Compound & Space group & Case & Method & Remark & Result & expt. \\
\hline
anatase-type zirconia & No. 141 & - & HSE06@PBE & - & calculated energy band gap 5.94 eV & ZrO2 (P21/c): band gap 5.5 eV \\
hexagonal S$_{3}$SeW$_{2}$ & No. 187 & P-6m2-type order, 15% pairs of dissimilar atoms & revPBE & doubtful: it includes the strain energy of another functional's geometry & energy per atom referenced to the P3m1 atomic arrangement 1.675 meV atom⁻¹ & - \\
orthorhombic GaLuSn & No. 74 & - & LDA (VWN) & - & near-Fermi-level density of states (DOS, window half-width ≈ 0.2 eV) 0.535 states/eV per atom & - \\
monoclinic GeO$_{6}$SiZr & No. 3 & - & GLLB-SC & doubtful & harmonic average of the effective mass of holes over crystal directions 3.371 m_e & - \\
tetragonal Al$_{3}$NiRhRu & No. 99 & - & DFT (LDA) & - & near-Fermi-level density of states (DOS, window half-width ≈ 0.2 eV) 0.280 states/eV per atom & - \\
Sr2N & R-3m & +1% uniaxial strain along [0001], other dimensions held & DFT-PBE & - & near-Fermi-level density of states (DOS, window half-width ≈ 0.2 eV) 0.320 states/eV per atom; avg. Fermi velocity v$_{F}$ 4.672 10⁵ m/s; strain energy 0.392 meV atom⁻¹; applied uniaxial stress (σ > 0 for tension) 0.413 GPa & - \\
Ta2NbC3 & Immm & - & DFT-PBE & - & near-Fermi-level density of states (DOS, window half-width ≈ 0.2 eV) 0.314 states/eV per atom & - \\
FePtPdNi & Pmmm & -2% uniaxial strain along [001] & PET-OMat-S (machine-learned potential) & - & volume 13.5 Å³ per atom & - \\
CuSb2GaSe5 & P3m1 & - & r2SCAN+D3(BJ) & - & calculated energy band gap 0.00 eV & - \\
2H-AgInO2 & P63/mmc & - & HSEsol & - & calculated direct gap E$_{g}$,dir 2.506 eV & AgInO2 (3-layer polytype, R-3m): smallest direct gap 3.0 eV (powder, diffuse reflectance) \\
GaB5N3P3 & Amm2 & at 0.5 GPa & GFN1-xTB (tight binding) & - & volume 13.7 Å³ per atom & - \\
MoSTe & - & nanosheet, uniaxial strain ε$_{xx}$ = -1%, x ∥ shortest lattice vector & DFT-PBE & - & calculated direct gap E$_{g}$,dir 1.440 eV & - \\
tetragonal Ga$_{4}$InN$_{5}$ & No. 82 & - & DFT-PBEsol & - & bulk modulus K 175 GPa & - \\
trigonal In$_{4}$SSe$_{2}$Te & No. 156 & - & r2SCAN+rVV10 & without LO-TO splitting & top zone-centre optical mode 253 1/cm & - \\
trigonal CoFe$_{3}$Ni$_{2}$ & No. 156 & - & DFT-PBEsol & - & near-Fermi-level density of states (DOS, window half-width ≈ 0.2 eV) 0.870 states/eV per atom; spin polarization ratio near the Fermi energy -57.72 %; largest local magnetic moment (spin contribution) 2.612 μ_B & - \\
SnGe5Si2 & P3m1 & - & DFT-PBE & - & formation energy from the elements 0.06 eV per atom & - \\
orthorhombic BaHf$_{2}$O$_{6}$Pb & No. 25 & +0.8% [001] uniaxial strain & DFT-PBEsol & - & lowest Γ-point phonon frequency excluding acoustic modes (imaginary reported as negative) 36.24 1/cm; average ε$_{∞}$ 5.315; static refractive index n(0) averaged over directions 2.305 & - \\
orthorhombic Mo$_{5}$Ta$_{3}$ & No. 47 & - & AM05 & - & volume 16.0 Å³ per atom & - \\
YAgGe & P-62m & -2% uniaxial strain along [11-20] & DFT-PBEsol & - & strain energy 3.271 meV atom⁻¹; applied uniaxial stress (σ > 0 for tension) -2.664 GPa & - \\
rhombohedral FeNaO$_{6}$Sc$_{2}$ & No. 148 & - & DFT-PBEsol & - & largest local magnetic moment (spin contribution) 2.296 μ_B & - \\
trigonal CPtSiSn & No. 156 & in the unit cell of GeSiCSn & DFT-r2SCAN & - & near-Fermi-level density of states (DOS, window half-width ≈ 0.2 eV) 0.298 states/eV per atom & - \\
cubic GaIn$_{3}$Sb$_{4}$ & No. 215 & - & DFT-PBEsol & doubtful & G$_{VRH}$ 19.06 GPa; VRH-averaged elastic modulus E 50.11 GPa; C$_{11}$ 63.12 GPa; C$_{12}$ 36.01 GPa; C$_{44}$ 23.95 GPa; ν$_{H}$ 0.315 & - \\
tetragonal AlRuTaTi & No. 99 & - & DFT-r2SCAN & - & formation energy from the elements -0.36 eV per atom & - \\
hexagonal Ag$_{3}$Ni$_{2}$Sr & No. 191 & - & DFT-PBEsol & - & unit cell dimension a 5.452 angstrom; cell length c 4.181 angstrom; density 8.156 g/cm³; mean nearest-neighbour distance 2.705 angstrom; distance from strontium to the closest atom in its first coordination shell 3.148 angstrom; distance from Sr to its farthest first-shell neighbor 3.435 angstrom & - \\